Simulation summary

Task: estimate the LDA result for GeSiN2O (Cm) (-2.25% biaxial strain in the (100) plane).
Answer: calculated band gap 3.9 eV

Q: What does r²SCAN+rVV10 give for tetragonal BiTiO$_3$ (P4mm)?
A: The density of states within about 0.2 eV of the Fermi level is 0.329 states/eV per atom, the spin polarisation near the Fermi level is 55.41 % and the largest spin moment on one atom is 0.540 μB.

Q: What does PBE give for tetragonal ZrNbCN (P4mm) ((001) plane strained biaxially by +1.5%)?
A: The strain normal to the (001) plane is -0.498 %.

Task: estimate the PBEsol result for monoclinic Ba$_2$PbGeF$_{12}$ (C2/m) (uniaxially strained by -4.5% along [010]).
Answer: lattice constant a 6.614 Å, lattice constant b 7.125 Å, lattice constant c 10.34 Å, density 5.493 g/cm³, mean distance to the nearest neighbour 2.038 Å and shortest distance from Ge to its first shell of neighbours 1.812 Å

Q: What does MACE-MPA-0 (machine-learned potential) give for La3CoAl2O9 (P4/mmm) (remark: without LO-TO splitting)?
A: The top optical phonon is 633 cm-1.

Task: estimate the PBE result for orthorhombic MgCdZn$_2$O$_4$ (Amm2) (uniaxially strained by -0.75% along [010]).
Answer: hole mass (harmonic mean over directions) 0.531 m_e, energy relative to the unstrained cell 0.272 meV/atom and uniaxial stress, positive in tension -0.708 GPa

Task: estimate the HSE06@PBE result for rhombohedral Zn$_2$SnSiO$_6$ (R3) ((11$\bar{2}$0) plane strained biaxially by +3%).
Answer: calculated band gap 3.5 eV

In the lab, unstrained AlAs (F-43m) shows a band gap of 2.16 eV (298 K).
Task: estimate the AM05 result for zinc-blende AlAs (F-43m) (-4.5% biaxial strain in the (110) plane, other dimensions held).
Answer: calculated band gap 0.8 eV

In experiments on ZnO (P63mc), the volume is 11.80 Å³/atom (diffraction).
Q: What does BLYP give for ZnO (F-43m)?
A: The volume is 13 Å³/atom.

Q: What does SCAN give for CrRuO3 (R3c) (remark: not the ground state)?
A: The net moment is 0.0 μB/atom.

Task: estimate the PET-MAD-S 1.6 (machine-learned potential) result for rhombohedral ordered Si$_{0.5}$Ge$_{0.125}$Sn$_{0.375}$ (R3m).
Answer: elastic constant C44 28.69 GPa

Task: estimate the PBE result for hexagonal HfMoN$_2$ (P$\bar{6}$m2).
Answer: lattice constant a 3.005 Å, lattice constant c 5.582 Å, density 11.51 g/cm³ and mean distance to the nearest neighbour 2.202 Å

Q: What does MACE-MPA-0 (machine-learned potential) give for orthorhombic BaSrRu$_2$O$_6$ (Imm2)?
A: The lowest optical phonon at the zone centre (negative if imaginary) is -30.95 cm⁻¹.

Task: estimate the PET-MAD-S 1.6 (machine-learned potential) result for tetragonal Pd$_2$Cu$_3$ (P4/mmm).
Answer: volume 13 Å³/atom

Task: estimate the PBE result for rhombohedral SnTiC$_2$ (R$\bar{3}$m) (at 6 gigapascals).
Answer: volume 12 Å³/atom

Task: estimate the PBEsol result for orthorhombic NaLiSb$_2$Se$_4$ (Pmm2) (remark: doubtful: the gap is so narrow that the bands may be inverted).
Answer: mean electron mass 0.04 m_e

Task: estimate the PBEsol result for In3AlP4 (R3m).
Answer: energy of formation -0.3 eV/atom

Experimentally, AgBiS2 (alloy, Fm-3m) has a band gap of 0.98 eV (295 K, UV-Vis-NIR absorption).
Q: What does PBE give for rhombohedral AgBiS$_2$ (R$\bar{3}$m)?
A: The calculated band gap is 0.4 eV.

Q: What does PBEsol give for a 2D sheet of ZrSnS$_4$ (uniaxial ΔL/L$_0$ = +3% along the in-plane direction orthogonal to a shortest lattice vector)?
A: The ionization energy is 6.5 eV.

In the lab, LaS (Fm-3m) at ambient pressure shows a = 5.854 Å and a density of 5.61 g/cm³ (x-ray).
Q: What does PBEsol give for rock-salt LaS (Fm-3m) (at 3 GPa)?
A: The lattice constant a is 5.744 Å, the density is 5.993 g/cm³, the mean distance to the nearest neighbour is 2.872 Å, the shortest distance from La to its first shell of neighbours is 2.872 Å, the longest distance from La to its first shell of neighbours is 2.872 Å and the change in volume is -3.073 %.

Task: estimate the PBEsol result for a 2D sheet of MoSe$_2$ (in-plane strain: +3%, biaxial) (remark: without LO-TO splitting).
Answer: top optical phonon 347 cm-1

Q: What does PW91 give for orthorhombic Cu$_{12}$Sn$_2$SiGe (Fmm2) ((010) plane strained biaxially by -2%)?
A: The density of states within about 0.4 eV of the Fermi level is 0.254 states/eV per atom.

Q: What does rev-vdW-DF2 give for monoclinic ordered Sn$_{0.75}$Ge$_{0.25}$O (P2$_1$) (-3% (010) biaxial strain, out-of-plane dimension fixed)?
A: The mean electron mass is 0.33 m_e.

Q: What does HSE06@PBE give for a 2D sheet of MoSTe (in-plane strain: +1%, biaxial)?
A: The calculated band gap is 1.4 eV.